Simulation summary

In experiments on TiO2 (P42/mnm), the volume is 10.41 Å³/atom (diffraction). With r2SCAN meta-GGA, we obtain for TiO2 in Pnma, No. 62 a volume per atom of 11.4 Å³ per atom.